Compound  Space group  System  Method  Volume per atom [Å3/atom]  measured
antifluorite K2Se  Fm-3m, #225  P = 2 GPa  PET-OMat-S (machine-learned potential)  35.1  K2Se (Fm-3m) at ambient pressure: volume = 37.69 Å³/atom (diffraction)